First-principles data

Calculations on L10 PtZn (at a pressure of 7.5 GPa) with PBEsol+SOC yield a mean density of states in a window of roughly ±0.2 eV centred on EF of 0.211 states/eV per atom and an average Fermi velocity of 11.11 10⁵ m/s.
Calculations on layered LiCoO2 (#166) (under biaxial strain of +2.4% in the (0001) plane) with PET-OMat-S (machine-learned potential) yield a V/N of 8.4 Å³/atom. When unstrained LiCoO2 (R-3m) is measured, the volume is 8.04 Å³/atom (298 K, diffraction).